{"compound": "Mg4TeSe3", "space_group": "R3m", "method": "GW (G₀W₀@r2SCAN)", "computed min. direct gap [eV]": 3.38, "VBM quasiparticle weight Z": 0.79, "spectral weight of the quasiparticle peak at the CBM": 0.82, "computed energy gap including spin-orbit interaction [eV]": 3.12, "computed lowest direct bandgap including spin-orbit interaction [eV]": 3.12}
{"compound": "NaLi2IrCl6", "space_group": "R3", "method": "HSE06", "computed min. direct gap [eV]": 3.68, "computed energy gap including spin-orbit interaction [eV]": 3.56, "computed lowest direct bandgap including spin-orbit interaction [eV]": 3.56}
{"compound": "C8HF7N2", "space_group": "P32", "method": "r2SCAN+rVV10", "computed min. direct gap [eV]": 3.40}
{"compound": "BaAgZr2F11", "space_group": "I41/a", "method": "r2SCAN", "computed min. direct gap [eV]": 4.09}
{"compound": "Li2VBr4", "space_group": "Cmmm", "method": "HSE06", "computed min. direct gap [eV]": 4.23}
{"compound": "KAs2Se4", "space_group": "P-1", "method": "HSE06", "computed min. direct gap [eV]": 2.15, "computed energy gap including spin-orbit interaction [eV]": 1.76}
{"compound": "Na3Ga(SO4)3", "space_group": "R-3", "method": "HSE06", "computed min. direct gap [eV]": 7.03, "computed energy gap including spin-orbit interaction [eV]": 6.96}
{"compound": "SnH2F2", "space_group": "P21", "method": "r2SCAN+rVV10", "computed min. direct gap [eV]": 4.48, "computed energy gap including spin-orbit interaction [eV]": 4.04}
{"compound": "Na2BaAg2Sb2", "space_group": "R-3m", "method": "HSE06", "computed min. direct gap [eV]": 0.79, "computed energy gap including spin-orbit interaction [eV]": 0.12, "computed lowest direct bandgap including spin-orbit interaction [eV]": 0.62}
{"compound": "InVSbF6", "space_group": "P3", "method": "GW (G₀W₀@r2SCAN)", "computed min. direct gap [eV]": 3.27, "computed energy gap including spin-orbit interaction [eV]": 3.07, "abs(E_VBM↑ − E_VBM↓) [eV]": 1.97, "energy separation between the spin-up and spin-down conduction band minima [eV]": 0.06, "VBM quasiparticle weight Z": 0.69, "spectral weight of the quasiparticle peak at the CBM": 0.80}
{"compound": "Tl3Sb2AsTe6", "space_group": "C2/m", "method": "r2SCAN+rVV10", "computed min. direct gap [eV]": 0.28, "computed energy gap including spin-orbit interaction [eV]": 0.05}
{"compound": "GaCrTe3", "space_group": "P21/m", "method": "r2SCAN+rVV10", "computed min. direct gap [eV]": 0.25, "computed energy gap including spin-orbit interaction [eV]": 0.08}
{"compound": "Li6HO(PO4)", "space_group": "F-43m", "method": "HSE06", "computed min. direct gap [eV]": 5.95, "computed energy gap including spin-orbit interaction [eV]": 5.78}
{"compound": "CsK3Zn2Sn2", "space_group": "Pm", "method": "HSE06", "computed min. direct gap [eV]": 0.83, "computed energy gap including spin-orbit interaction [eV]": 0.68, "computed lowest direct bandgap including spin-orbit interaction [eV]": 0.84}
{"compound": "Na2Hg2OsO6", "space_group": "C2/m", "method": "HSE06", "computed min. direct gap [eV]": 2.14, "computed energy gap including spin-orbit interaction [eV]": 2.21, "computed lowest direct bandgap including spin-orbit interaction [eV]": 2.21}
{"compound": "Fe2Sn(PO4)3", "space_group": "R-3c", "method": "HSE06", "computed min. direct gap [eV]": 1.39, "computed energy gap including spin-orbit interaction [eV]": 1.18}
{"compound": "Bi3InSe6", "space_group": "R3m", "method": "GW (G₀W₀@r2SCAN)", "computed min. direct gap [eV]": 1.05, "VBM quasiparticle weight Z": 0.76, "spectral weight of the quasiparticle peak at the CBM": 0.79, "computed energy gap including spin-orbit interaction [eV]": 0.44, "computed lowest direct bandgap including spin-orbit interaction [eV]": 0.44, "measured": "Bi1.5In0.5Se3 (alloy, R-3m): band gap = 0.6 eV (film, optical)"}
{"compound": "KAlVBr6", "space_group": "P-31c", "method": "r2SCAN+U+rVV10", "computed min. direct gap [eV]": 3.00}
{"compound": "Rb3U2NpSe6", "space_group": "C2/m", "method": "HSE06", "computed min. direct gap [eV]": 1.20}
{"compound": "TlH2Cl3", "space_group": "C2/c", "method": "HSE06", "computed min. direct gap [eV]": 5.65, "computed energy gap including spin-orbit interaction [eV]": 5.05, "computed lowest direct bandgap including spin-orbit interaction [eV]": 5.24}
{"compound": "MgHfO3", "space_group": "Cmcm", "method": "HSE06", "computed min. direct gap [eV]": 4.59, "computed energy gap including spin-orbit interaction [eV]": 4.58, "computed lowest direct bandgap including spin-orbit interaction [eV]": 4.58}
{"compound": "K2Pb(OH)6", "space_group": "R-3", "method": "HSE06", "computed min. direct gap [eV]": 3.79, "computed energy gap including spin-orbit interaction [eV]": 3.80, "computed lowest direct bandgap including spin-orbit interaction [eV]": 3.80}
{"compound": "C11H16O2", "space_group": "P21", "method": "HSE06", "computed min. direct gap [eV]": 5.37, "computed energy gap including spin-orbit interaction [eV]": 5.36}
{"compound": "C10H17NO6", "space_group": "P21", "method": "HSE06", "computed min. direct gap [eV]": 6.34, "computed energy gap including spin-orbit interaction [eV]": 6.29}
{"compound": "Fr2AgF6", "space_group": "I4/mmm", "method": "HSE06", "computed min. direct gap [eV]": 2.01, "computed energy gap including spin-orbit interaction [eV]": 2.00}
{"compound": "MgNiSi2O6", "space_group": "Pbca", "method": "r2SCAN+U", "computed min. direct gap [eV]": 4.05}
{"compound": "CsTlCl4", "space_group": "P21/c", "method": "r2SCAN+rVV10", "computed min. direct gap [eV]": 2.90, "computed energy gap including spin-orbit interaction [eV]": 2.91}
{"compound": "TlC3H2Se", "space_group": "P-1", "method": "HSE06", "computed min. direct gap [eV]": 2.14, "computed energy gap including spin-orbit interaction [eV]": 1.82, "computed lowest direct bandgap including spin-orbit interaction [eV]": 1.82}
{"compound": "Na2Cm2Ti3O10", "space_group": "I4/mmm", "method": "r2SCAN", "computed min. direct gap [eV]": 2.37}
{"compound": "ReI3", "space_group": "P21/m", "method": "HSE06", "computed min. direct gap [eV]": 1.35, "computed energy gap including spin-orbit interaction [eV]": 1.27, "computed lowest direct bandgap including spin-orbit interaction [eV]": 1.27}
{"compound": "La2NIBr2", "space_group": "C2/m", "method": "r2SCAN+rVV10", "computed min. direct gap [eV]": 2.30, "computed energy gap including spin-orbit interaction [eV]": 2.03}
{"compound": "Rb2V3F8", "space_group": "C2/m", "method": "HSE06", "computed min. direct gap [eV]": 2.98}